DFT results

Crystal & Space group & Case & Theory & Remark & Result & observed \\
\hline
PdNi3Au3In3 & P3m1 & - & DFT (PBEsol) & - & volume per atom 16.9 Å³/atom & - \\
PbWF$_{6}$ & R$\bar{3}$ & - & r2SCAN meta-GGA & - & calculated band gap E$_{g}$ 0.00 eV & - \\
Hf$_{2}$PtNi$_{3}$Al$_{2}$ & P3m1 & - & r2SCAN meta-GGA & - & volume per atom 14.9 Å³/atom & - \\
HfCo$_{2}$Ga & Pm$\bar{3}$m & - & PET-OMat-S (machine-learned potential) & - & volume per atom 13.9 Å³/atom & - \\
NbWB$_{2}$ & P1 & P1 configuration, 60% heteroatomic pairs & DFT-LDA & doubtful: it includes the strain energy of another functional's geometry & energy per atom referenced to the Amm2 atomic arrangement -0.557 meV atom⁻¹ & - \\
ordered Ga$_{0.875}$Al$_{0.125}$Te$_{0.375}$Se$_{0.625}$ & P3m1 & (0001) in-plane biaxial strain of -0.75% & MACE-MPA-0+D3(BJ) (machine-learned potential) & - & E$_{strained}$ − E$_{unstrained}$ 0.786 meV atom⁻¹; average of the two in-plane principal stresses (tension taken as positive) -0.643 GPa & - \\
PtBaO3 & No. 63 & - & r2SCAN0 & - & calculated band gap E$_{g}$ 3.36 eV & - \\
Mg2AuCu3 & R-3m & - & PET-OMat-S (machine-learned potential) & - & bulk modulus K 91 GPa & - \\
Ti2WPt3 & P3m1 & at 6 GPa & r2SCAN meta-GGA & - & spin polarization near E$_{F}$ 17.11 %; largest on-site spin moment 0.653 μB & - \\
Ti$_{2}$Ni$_{3}$ & Cmcm & +3% strain applied along the [100] axis & DFT (PBEsol) & - & density of states within about 0.2 eV of the Fermi energy 0.792 states/eV per atom; E$_{strained}$ − E$_{unstrained}$ 7.049 meV atom⁻¹; uniaxial stress (+ tensile, − compressive) 5.910 GPa & - \\
Ta$_{12}$Cu$_{3}$Ni & I4/mmm & - & r2SCAN+rVV10 & - & density of states within about 0.4 eV of the Fermi energy 0.819 states/eV per atom & - \\
scheelite ScVO$_{4}$ & - & (001) in-plane biaxial strain of +0.5% & HSE06 hybrid DFT & - & calculated minimum direct band gap 4.068 eV; E$_{strained}$ − E$_{unstrained}$ 0.483 meV atom⁻¹; average of the two in-plane principal stresses (tension taken as positive) 1.691 GPa & unstrained ScVO4 (I41/amd): optical gap 3.49 eV (77 K, lowest band of the luminescence excitation spectrum) \\
CaRhCoP2 & I-4m2 & +1.5% biaxial strain in the (100) plane & BLYP & - & net spin moment 0.13 μB/atom & - \\
In$_{3}$GaAl$_{2}$As$_{6}$ & Cm & - & HSE06 hybrid DFT & - & threshold energy for strong absorption (10 per micrometer) 2.549 eV; power reflection coefficient at 589 nm 30.50 %; refractive index n (λ = 589 nm) 3.455; k at 589 nm 0.198; refractive index n (λ = 193 nm) 1.884; k at 193 nm 2.655 & - \\
CuCr$_{2}$S$_{4}$ & I4$_{1}$/amd & (001) in-plane biaxial strain of -2% & DFT (PBEsol) & - & density of states within about 0.4 eV of the Fermi energy 0.429 states/eV per atom; spin polarization near E$_{F}$ 78.83 %; largest on-site spin moment 2.600 μB; E$_{strained}$ − E$_{unstrained}$ 6.893 meV atom⁻¹; average of the two in-plane principal stresses (tension taken as positive) -3.304 GPa & - \\
HfZrVSe6 & R3 & - & SCAN+rVV10 & - & density of states within about 0.2 eV of the Fermi energy 0.504 states/eV per atom; spin polarization near E$_{F}$ 73.86 %; largest on-site spin moment 1.537 μB & - \\